formula; space group; case; functional; remark; result; expt.
NiV5; Cmmm; -; MEAM (force field); -; lowest optical phonon at the zone centre (negative if imaginary) 121.3 cm⁻¹; -
ordered Ba0.5Ca0.5WO4; I-4m2; -; PET-OMAD-S (machine-learned potential); -; lowest optical phonon at the zone centre (negative if imaginary) -47.22 cm⁻¹; -
BaHSBr; P63mc; on the lattice of BaHSI; PBEsol; without LO-TO splitting; highest zone-center phonon frequency 2599 cm⁻¹; -
silver tetrachloroaurate (AgAuCl4); C2/c; +2% biaxial strain in the (001) plane; r²SCAN+D3(BJ); -; volume 24.6 Å³ per atom; unstrained AgAuCl4 (C2/c): volume 24.88 Å³/atom (diffraction)
ordered Sn0.25Si0.75; P2/m; -; PBEsol; without LO-TO splitting; highest zone-center phonon frequency 466 cm⁻¹; -
NiAuSb; F-43m; -; LDA; -; volume 17.5 Å³ per atom; -
Cd2Be2STe3; P3m1; -; LDA+U; -; theoretical band gap 0.38 eV; -
Cu2ZnCl4; P-42m; -; revTPSS; -; volume 21.5 Å³ per atom; -